DFT results

We ran GGA-PBE on 2H-CuInO2 in P63/mmc (at 8 GPa) and found that its calculated E_gap is 0.46 eV. When ordered YTa0.5Nb0.5O4 in P2, #3 is calculated with RPBE, the calculated E_gap is 3.54 eV. When In2Ga5AlN8 in P3m1 (+0.8% biaxial strain in the (0001) plane) is calculated with RPBE, the calculated E_gap is 0.71 eV. When a sheet of W2MoS6 (+2.4% uniaxial strain along a shortest lattice vector) is calculated with PBE+rVV10L, the calculated E_gap is 1.75 eV. We ran GGA-PBE on Pb6 S7 Sn1 in R-3, #148 (-2% axial strain in the [11-20] direction) and found that its calculated E_gap is 0.22 eV. We ran HSE06@PBE on a two-dimensional crystal of Cl5 I1 Pb3 and found that its calculated E_gap is 3.75 eV. We ran r2SCAN meta-GGA on BiSbO2Te2 in Cmmm (at 6 GPa) and found that its calculated E_gap is 0.00 eV. We ran r2SCAN meta-GGA on HfSiO4 in Cmmm (at 3 GPa) and found that its calculated E_gap is 2.49 eV. Experimentally, HfSiO4 (amorphous) at ambient pressure has a band gap of 6.0 eV. We ran GGA-PBE on thortveitite-type Mg2As2O7 in C2/m and found that its calculated E_gap is 3.05 eV. We ran SCAN on HfRhGe in P-62m (at 8 GPa) and found that its calculated E_gap is 0.00 eV. When Ge1 Mg3 O4 in Cm, #8 (3 GPa) is calculated with HSE06@PBE, the calculated E_gap is 3.11 eV. When a two-dimensional crystal of Hf2 S2 Se4 Zr1 (uniaxial strain εyy = +2.25%, y in-plane and ⊥ shortest lattice vector) is calculated with HSE06@PBE, the calculated E_gap is 1.70 eV. We ran LAK on Fe1 Mn1 V2 in P4/mmm, #123 (remark: doubtful) and found that its calculated E_gap is 0.00 eV. When Cd2 Co3 N2 Ni3 in Pmmm, #47 (+4.5% [100] uniaxial strain, lateral dimensions fixed) is calculated with GGA-PBEsol, the calculated E_gap is 0.00 eV. We ran HSE06 hybrid DFT on hexagonal Li3P ((11-20) biaxial strain, ε = +0.5%) and found that its calculated E_gap is 1.37 eV. When tetragonal LaOF is calculated with PW91, the calculated E_gap is 4.34 eV. We ran GGA-PBEsol on O3 Sc2 in P-421c, #114 and found that its calculated E_gap is 4.17 eV. When O3 Sc2 (Ia-3) is measured, the band gap is 6.0 eV (approximate). We ran PBE+SOC on LiCu2 in P6/mmm and found that its calculated E_gap is 0.00 eV. We ran DFT-LDA on Ta3B2Si in P-3m1 (+2.4% uniaxial strain along [0001], other dimensions held) and found that its calculated E_gap is 0.00 eV. When Cd1 S3 Se3 Zn5 in Cm, #8 ((001) biaxial strain, ε = -1.5%) is calculated with HSE06@PBE, the calculated E_gap is 2.51 eV. We ran DFT-LDA on As1 In1 Pd2 in Pmn21, #31 and found that its calculated E_gap is 0.00 eV. We ran GGA-PBE on Fe6 Ni5 Pt1 in P4/mmm, #123 (-0.8% axial strain in the [110] direction) and found that its calculated E_gap is 0.00 eV. We ran GGA-PBE on Al1 Ga1 O3 in R-3, #148 and found that its calculated E_gap is 3.77 eV. Experimentally, Al1 Ga1 O3 (alloy, R-3c) has a band gap of 6.45 eV (film, XPS energy-loss onset). We ran PBE+D3 on GaAlN2 in P3m1 and found that its calculated E_gap is 2.69 eV. When ordered CdS0.5Se0.5 in P4/mmm, #123 is calculated with r²SCAN+rVV10 (remark: doubtful: so small a gap may close between the k-points), the calculated E_gap is 0.02 eV. We ran HSE06@PBE on CdZrO3 in R3c (+0.5% biaxial strain in the (10-10) plane) and found that its calculated E_gap is 4.13 eV. When KLaRu2O6 in P4/mmm is calculated with HSEsol, the calculated E_gap is 0.00 eV. When ordered GaSb0.25As0.75 in R3m, #160 is calculated with GGA-PBE, the calculated E_gap is 0.00 eV. Experiment gives GaSb0.25As0.75 (alloy, F-43m) a band gap of 1.08 eV (film, 300 K, photoemission). When Ag4 In1 Y1 in F-43m, #216 ((001) biaxial strain, ε = -0.5%) is calculated with DFT-LDA, the calculated E_gap is 0.00 eV. We ran LAK on Re3MoS5Se3 in Pm and found that its calculated E_gap is 0.00 eV. We ran GGA-PBE on RbTlBi2O4 in C2 (-1% uniaxial strain along [100]) and found that its calculated E_gap is 2.12 eV. We ran GGA-PBE on Fe1 Ni4 in C2/m, #12 (-0.8% axial strain in the [100] direction) and found that its calculated E_gap is 0.00 eV.